hybrid DFT (HSE06) gives sodium magnesium arsenide (NaMgAs) (space group P4/nmm) a calculated direct gap E_g^dir of 1.81 eV and a calculated band gap with SOC of 1.71 eV.
hybrid DFT (HSE06) gives double perovskite Ba2LuNbO6 a calculated direct gap E_g^dir of 4.54 eV and a calculated band gap with SOC of 4.50 eV.
hybrid DFT (HSE06) gives HgSe4SiTl2 (space group I-42m) a calculated direct gap E_g^dir of 1.32 eV.
hybrid DFT (HSE06) gives cesium hafnium fluoride (Cs2HfF6) (space group P-3m1) a calculated direct gap E_g^dir of 9.68 eV.
hybrid DFT (HSE06) gives Na2Mg(CO3)2 (space group R-3) a calculated direct gap E_g^dir of 6.68 eV.
hybrid DFT (HSE06) gives K4BeSb2 (space group R-3m) a calculated direct gap E_g^dir of 1.69 eV.
hybrid DFT (HSE06) gives cesium lithium thallium fluoride (Cs2LiTlF6) (space group Fm-3m) a calculated direct gap E_g^dir of 5.45 eV.
hybrid DFT (HSE06) gives Ca2BiBr (space group R-3m) a calculated direct gap E_g^dir of 1.08 eV.
hybrid DFT (HSE06) predicts that scheelite-type CaMoO4 has a calculated direct gap E_g^dir of 4.88 eV. When CaMoO4 (I41/a) is measured, the band gap is 3.87 eV (powder, optical band gap).